| compound | symmetry | system | functional | result | measured |
|---|---|---|---|---|---|
| B3 AlP | - | biaxially strained by +1.6% in the (110) plane | DFT-PBEsol | lowest q = 0 optical phonon frequency ν_opt (minus sign if imaginary) 418.1 cm⁻¹; average lattice thermal conductivity at room temperature 80.49 W/m-K; Tr(κL)/3 at room temperature with zero isotopic mass variance 80.49 W/m-K | unstrained AlP (zincblende, F-43m): thermal conductivity 90 W/(m K) (298 K) |
| half-Heusler TaFeSb | F-43m, no. 216 | - | PET-OMAD-S (machine-learned potential) | cell volume per atom 17.0 Å³ per atom | - |
| TiCu2Al | P4mm, no. 99 | - | WC | E_f -0.21 eV per atom | - |
| hexagonal diamond Si | - | - | DFT-PBEsol | cell volume per atom 20.1 Å³ per atom | Si (Fd-3m): volume 20.02 Å³/atom (298 K, diffraction) |
| pyrite FeS2 | Pa-3, no. 205 | - | HSEsol | calculated VBM–CBM gap 1.79 eV | - |
| In2AlPAs2 | I-4m2, no. 119 | with the lattice vectors of In2GaPAs2 | DFT-HSE06 | calculated lowest direct band-gap energy E_dir 1.509 eV | - |
| C40 NbSi2 | P6422, no. 181 | - | DFT-PBEsol | bulk modulus B0 188 GPa | bulk modulus 191.5 GPa (single crystal, resonant ultrasound spectroscopy) |
| ScAl2N3 | I-4m2, no. 119 | - | PET-OMat-S (machine-learned potential) | E_f -1.44 eV per atom | - |
| TiF2 | Fm-3m, no. 225 | - | DFT-PBEsol | largest atomic spin magnetic moment 1.422 μB | - |
| Mg3PbSe4 | P-43m | - | PET-OMat-S+D3(BJ) (machine-learned potential) | lowest q = 0 optical phonon frequency ν_opt (minus sign if imaginary) 48.92 cm⁻¹; average lattice thermal conductivity at room temperature 0.780 W/m-K; Tr(κL)/3 at room temperature with zero isotopic mass variance 0.790 W/m-K | - |
| zinc-blende ZnSe | - | biaxially strained by +2% in the (111) plane | PET-OMat-S+D3(BJ) (machine-learned potential) | E_strained − E_unstrained 7.076 meV atom⁻¹; average in-plane normal stress (+ tensile, − compressive) 2.409 GPa | - |
| wurtzite GaN | - | ε_biax = -2.25% in the (0001) plane, all other strains zero | GFN1-xTB (tight binding) | E_strained − E_unstrained 10.34 meV atom⁻¹; average in-plane normal stress (+ tensile, − compressive) -5.971 GPa | - |